First-principles data

When PdNi3 (space group P4/mmm) (-3.6% uniaxial strain along [110]) is calculated with AM05, the net moment is 0.55 μB per atom. Measurements on unstrained Ni0.75Pd0.25 (alloy, Fm-3m) find a saturation moment per atom of 0.59 μB.
We ran r²SCAN on ordered LiCl$_{0.5}$Br$_{0.5}$ (space group No. 156) (-1% biaxial strain in the (0001) plane) and found that its energy relative to the unstrained cell is 0.539 meV/atom and its mean in-plane stress, positive in tension is -0.389 GPa.
We ran PBEsol on ordered In$_{0.5}$Al$_{0.5}$Sb (space group No. 8) (+1.5% biaxial strain in the (010) plane, other dimensions held) (remark: doubtful: the gap is so narrow that the bands may be inverted) and found that its hole mass (harmonic mean over directions) is 0.055 m_e.
We ran PET-OMat-S (machine-learned potential) on Li$_{2}$MnO$_{3}$ (space group No. 12) (remark: not the ground state) and found that its volume is 12.3 Å³ per atom. In the lab, Li2MnO3 (C2/c) shows a volume of 8.30 Å³/atom (diffraction).
We ran PBE+D3(BJ) on HfVS4 (space group P-6m2) (spins alternating (10-10) planes) and found that its volume is 18.8 Å³ per atom.
When NaCl-type scandium monosulfide is calculated with WC, the density of states within about 0.2 eV of the Fermi level is 0.507 states/eV per atom and the mean Fermi velocity is 7.542 10⁵ m/s.
We ran PBEsol on ordered Ba$_{0.75}$Sr$_{0.25}$SnO$_{3}$ (space group No. 25) (-2.4% uniaxial strain along [100]) and found that its calculated band gap is 1.36 eV.
We ran LAK on ordered ZnS$_{0.5}$Se$_{0.5}$ (space group No. 156) (-1.6% biaxial strain in the (0001) plane) and found that its mean electron mass is 0.19 electron masses.
We ran LDA on neodymium monoselenide (space group No. 225) (on the lattice of NdTe) and found that its calculated band gap is 0.00 eV. In the lab, unstrained NdSe (NaCl type, Fm-3m) shows a band gap of 0 eV (metallic, no gap).
When NaAuClI (space group Pmm2) is calculated with PBE+D3(BJ) (remark: doubtful), the mean distance to the nearest neighbour is 2.669 Å.
We ran PBEsol+D3(BJ) on As$_{4}$SSe$_{3}$I$_{4}$ (space group No. 6) (on the lattice of Sb4SSe3I4) and found that its mean electron mass is 0.27 electron masses.
We ran HSEsol on Pb$_{2}$CoHgO$_{4}$ (space group No. 123) and found that its calculated band gap is 0.00 eV.
When Ga$_{2}$AlAs$_{3}$ (space group No. 44) (+1.6% uniaxial strain along [010]) is calculated with PBE (remark: without LO-TO splitting), the top optical phonon is 340 cm⁻¹.
We ran LDA on θ-iron carbide (+1% uniaxial strain along [001]) and found that its net moment is 1.47 μB per atom. As measured, unstrained Fe3C (cementite, Pnma) has a saturation moment per atom of 1.2 μB (291 K, average per Fe atom at 18 C).
When BaB$_{2}$S$_{4}$ (space group No. 9) is calculated with RPBE, the calculated band gap is 2.71 eV.
When a 2D slab of ScGe$_{2}$SbS$_{5}$ (+1% uniaxial strain along a shortest lattice vector) is calculated with HSE06 (remark: doubtful), the ionization potential is 6.85 eV.